| crystal | symmetry | case | functional | remark | result | measured |
|---|---|---|---|---|---|---|
| Ir₂TiAl₄ | R3̄m, No. 166 | - | r²SCAN+rVV10+SOC | - | average volume per atom 15.2 Å3/atom | - |
| Pt₂SnSiS₂ | P2₁, No. 4 | - | r²SCAN | - | ρ 9.260 g/cm³; average nearest-neighbour interatomic distance 2.376 Å; length of lattice vector a 5.994 Å; cell parameter along the b axis 5.947 Å; lattice parameter c 6.051 Å; angle β between the conventional lattice vectors a and c 91.73 ° | - |
| zinc-blende indium nitride | - | (001) in-plane biaxial strain of +0.8% | AM05 | without LO-TO splitting | highest phonon wavenumber at q = 0 (without LO–TO splitting) 437 cm-1 | InN (F-43m): highest zone-centre phonon = 457 cm⁻¹ (film, Raman scattering) |
| cubic tantalum carbide | - | [111] axis strained uniaxially by +3% | DFT-LDA | - | average volume per atom 10.9 Å3/atom | unstrained TaC (Fm-3m): volume = 11.04 Å³/atom (diffraction) |